According to PBEsol, Lu4TeS5 (No. 6) has a bulk modulus of 49 GPa.
According to MACE-MPA-0 (machine-learned potential), MgCd6Se5Te2 (R3m) has a bulk modulus of 38 GPa.
According to EAM (force field), Cu2Pt3 (No. 164) has a bulk modulus of 204 GPa.
At the PBEsol level, Zr4Ti2O3 (No. 12) shows a bulk modulus of 176 GPa.
According to HSE06, CaLiLuIn (No. 216) has a bulk modulus of 40 GPa.
At the rigid-ion Morse (force field) level, magnesium titanate (MgTiO3) (No. 12) (remark: doubtful: it relaxed to a cell whose proportions differ from the given one's by over 8%) shows a bulk modulus of 99 GPa. Experimentally, MgTiO3 (R-3) has a bulk modulus of 161 GPa (single crystal, high-pressure single-crystal X-ray diffraction).
At the SevenNet-l3i5 (machine-learned potential) level, TaZnAl2 (No. 139) shows a bulk modulus of 133 GPa.
At the PBEsol level, Cs2PbS2O8 (R-3m) shows a bulk modulus of 30 GPa.
According to HSE06+D3(BJ), Ti2SiAsTe2 (No. 115) has a bulk modulus of 75 GPa.
According to PBEsol, GaGeP (P3m1) has a bulk modulus of 78 GPa.
According to PBEsol, Zr2CrZn3 (No. 166) has a bulk modulus of 112 GPa.
At the PET-MAD-S 1.6 (machine-learned potential) level, V2Cu (No. 69) shows a bulk modulus of 162 GPa.